| Crystal | Space group | Case | Functional | Remark | Result | expt. |
|---|---|---|---|---|---|---|
| ZnSiO3 | Ibam, No. 72 | In(Si), 12.5% In substitution | GGA-PBEsol | doubtful: the moment doesn't fit the electron count, so bands are partly filled on this k-mesh | total spin magnetic moment of the cell 0.845 μB; maximum site-projected spin moment 0.180 μB | - |
| GaAl2P2N | Imm2 | (100) surface, 3.6 Å film | GGA-PBEsol | - | ionization potential 5.39 eV | - |
| B1 LiCl(001) | - | 15.4 Å slab | GGA-PBE | - | geometric slab thickness excluding atomic radii 13.02 angstrom; minimum nearest-neighbour distance 2.452 angstrom | - |
| α-Sn | Fd-3m | (001) surface, 8.3 Å film, hydrogen-capped | revPBE | - | E_vac − E_CBM 4.22 eV | - |
| ScBi2SbTe6 | - | sheet | GGA-PBE | doubtful | ionization potential 4.82 eV | - |
| ordered Cd0.5Zn0.5S0.5Se0.5 | P3m1, No. 156 | Cl(Se), 1/9 substitution | GGA-PBE | - | computed largest gap near EF 0.697 eV; computed energy gap between occupied and unoccupied states 0.000 eV | Cd0.5Zn0.5S0.5Se0.5 (wurtzite, P63mc): band gap = 2.45 eV (film, 300 K, optical transmission) |
| Ru2RhCoAl4 | Cmmm, No. 65 | - | PET-OMat-S (machine-learned potential) | - | volume per atom 13.1 Å³ per atom | - |
| Zn4TeSe2O | P-42m | - | MACE-MPA-0 (machine-learned potential) | - | E_form -0.75 eV atom⁻¹ | - |
| ordered GaTe0.5Se0.5 | R3m, No. 160 | free-standing 2D crystal, 2 ML | revPBE+D3(BJ) | - | electron band mass 0.15 mₑ | - |
| ordered Ge0.5Si0.5CrTe3 | R3, No. 146 | free-standing 2D crystal, thickness 1 layer | rVV10 | - | maximum site-projected spin moment 2.990 μB | - |
| FeNi4(100) | C2/m, No. 12 | 7.2 Å slab | MACE-MPA-0 (machine-learned potential) | - | surface energy σ 2.57 J/m^2 | - |
| ordered Ta0.5Nb0.5N(100) | Amm2, No. 38 | 7.4 Å slab | GGA-PBE | - | surface energy σ 2.98 J/m^2 | - |
| ordered Ga0.5Al0.5ScO3 | R3, No. 146 | - | GGA-PBE | doubtful | directional harmonic mean hole mass ⟨1/mh*⟩⁻¹ 1.317 mₑ | - |
| 3R-CaSi2(10-11) | - | 19.4 Å slab | r2SCAN meta-GGA | - | density of electronic states g(E) within roughly 0.2 eV on either side of the Fermi level 0.309 states/eV per atom | - |
| bct In(001) | - | 13.6 Å slab | PBE+D3(BJ)+SOC | - | WF 4.03 eV | In (I4/mmm): work function = 4.1 eV (approximate) |
| HfC(11-20) | P6_3mc, No. 186 | 7.6 Å slab | DFT-LDA | doubtful: it includes the strain energy of another functional's geometry | surface energy σ 0.50 J/m^2 | HfC (phase not stated): mean surface energy = 2.13 J/m² (1723 K, multiphase equilibrium) |